Q: What does TM give for indium phosphide ((110) in-plane biaxial strain of -1.5%)?
A: The cell volume per atom is 24.9 Å^3/atom.
In experiments on unstrained InP (F-43m), the volume is 25.03 Å³/atom (diffraction).

Task: estimate the SevenNet-0 (machine-learned potential) result for RuRh2Zn (I-4m2).
Answer: cell volume per atom 14.0 Å^3/atom

Q: What does PBEsol give for GeSi3 (P-6m2)?
A: The cell volume per atom is 20.6 Å^3/atom.

Q: What does PET-OMAD-S+D3(BJ) (machine-learned potential) give for β-aluminum titanate (Cmcm, no. 63) (under uniaxial strain of -2% in the [001] direction)?
A: The cell volume per atom is 9.9 Å^3/atom.

Task: estimate the PET-OMat-S (machine-learned potential) result for NaHSe (P21/m).
Answer: cell volume per atom 19.9 Å^3/atom

Task: estimate the PET-OMat-S (machine-learned potential) result for Nb3Pd (Pm-3n, no. 223).
Answer: cell volume per atom 17.6 Å^3/atom

Task: estimate the r²SCAN result for ordered W0.25Mo0.75N (Cmm2, no. 35).
Answer: cell volume per atom 10.1 Å^3/atom

Q: What does GFN1-xTB (tight binding) give for Ga4NAs3 (Pmm2)?
A: The cell volume per atom is 20.7 Å^3/atom.